DFT results

CGaMo2 MAX phase (P63/mmc, #194) | r2SCAN meta-GGA | density 8.582 g cm⁻³ | ⟨dNN⟩ 2.273 Å | a-axis length 3.056 Å | length of lattice vector c 13.09 Å | mean Mo-site bond distance (CN = 3) 2.114 Å; vs measured: density 8.79 g/cm³ (theoretical density from lattice parameters), a = 3.01, c = 13.18 Å (powder)